Within r²SCAN, GdPdSn (Pnma) is found to have a d ln M/d ln V of 0.02 and a hydrostatic bulk modulus of 95.3 GPa. Within r²SCAN, tetragonal Ga₄Mn₂Ti (I4/mmm, No. 139) is found to have a d ln M/d ln V of 1.86 and a hydrostatic bulk modulus of 87.2 GPa. Within r2SCAN+rVV10, hexagonal BaMnSe₃ (P6₃/mmc, No. 194) is found to have a d ln M/d ln V of 0.39 and a hydrostatic bulk modulus of 44.7 GPa. Within r²SCAN, Ca2CoNi3Ge4 (P-4m2) is found to have a d ln M/d ln V of 1.94 and a hydrostatic bulk modulus of 103 GPa. Within r²SCAN, tetragonal CuMnTi₆ (I4/mmm, No. 139) is found to have a d ln M/d ln V of 13.3 and a hydrostatic bulk modulus of 116 GPa. orthorhombic Fe₅Pd₆Pt (Immm, No. 71) was studied in r²SCAN, where its d ln M/d ln V equals 0.28 and its hydrostatic bulk modulus equals 185 GPa. cubic FeO₆Sr₂Zr (Fm3̄m, No. 225) was studied in r2SCAN+U, where its d ln M/d ln V equals 0.39 and its hydrostatic bulk modulus equals 161 GPa. Within r²SCAN, rhombohedral Ca₄O₆Rh (R3̄c, No. 167) is found to have a d ln M/d ln V of 0.11 and a hydrostatic bulk modulus of 119 GPa. tetragonal Ba₅P₂Sb (I4/mcm, No. 140) was studied in r2SCAN+rVV10, where its d ln M/d ln V equals 0.13 and its hydrostatic bulk modulus equals 29.6 GPa. cubic H₇MgNdNi₄ (F4̄3m, No. 216) was studied in r²SCAN (remark: 4f moments left out), where its d ln M/d ln V equals 2.46 and its hydrostatic bulk modulus equals 116 GPa. double perovskite Ba₂IrLaO₆ (R3̄, No. 148) was studied in r²SCAN, where its d ln M/d ln V equals 0.09 and its hydrostatic bulk modulus equals 133 GPa. Within r²SCAN, Hf2ZrCo3 (P4/mmm) is found to have a d ln M/d ln V of 1.60 and a hydrostatic bulk modulus of 145 GPa. tetragonal ordered FeGa₀.₅Al₀.₅ (P4/mmm, No. 123) was studied in r²SCAN, where its d ln M/d ln V equals 0.77 and its hydrostatic bulk modulus equals 141 GPa. A15 Nb₃Sn was studied in r²SCAN, where its d ln M/d ln V equals -1.26 and its hydrostatic bulk modulus equals 170 GPa. In the lab, it shows a bulk modulus of 160 GPa (300 K). Within r²SCAN, TiCr2AlC2 (P63/mmc) is found to have a d ln M/d ln V of 1.98 and a hydrostatic bulk modulus of 166 GPa. Within r²SCAN, tetragonal Mn₆N₂NiPd (P4/mmm, No. 123) is found to have a d ln M/d ln V of 0.74 and a hydrostatic bulk modulus of 136 GPa. tetragonal FeIr₃P₄Y₂ (P4̄m2, No. 115) was studied in r²SCAN, where its d ln M/d ln V equals 2.07 and its hydrostatic bulk modulus equals 169 GPa. rhombohedral AgLaO₃ (R3̄c, No. 167) was studied in r²SCAN, where its d ln M/d ln V equals 7.19 and its hydrostatic bulk modulus equals 148 GPa. Within r²SCAN, B19 PdTi is found to have a d ln M/d ln V of 0.88 and a hydrostatic bulk modulus of 162 GPa. orthorhombic Co₆Ga₅Zn (Cmmm, No. 65) was studied in r²SCAN, where its d ln M/d ln V equals 4.10 and its hydrostatic bulk modulus equals 164 GPa. Within r2SCAN+U, Ca3Ni2O6 (I4/mmm) is found to have a d ln M/d ln V of 1.27 and a hydrostatic bulk modulus of 131 GPa. Ba2MnO3 (C2/c) was studied in r2SCAN+U, where its d ln M/d ln V equals 0.15 and its hydrostatic bulk modulus equals 71.6 GPa. tetragonal AgNiPd (P4/nmm, No. 129) was studied in r²SCAN, where its d ln M/d ln V equals 0.72 and its hydrostatic bulk modulus equals 149 GPa. hexagonal AlBi₂Y₆ (P6̄2m, No. 189) was studied in r2SCAN+rVV10, where its d ln M/d ln V equals 0.12 and its hydrostatic bulk modulus equals 59.6 GPa.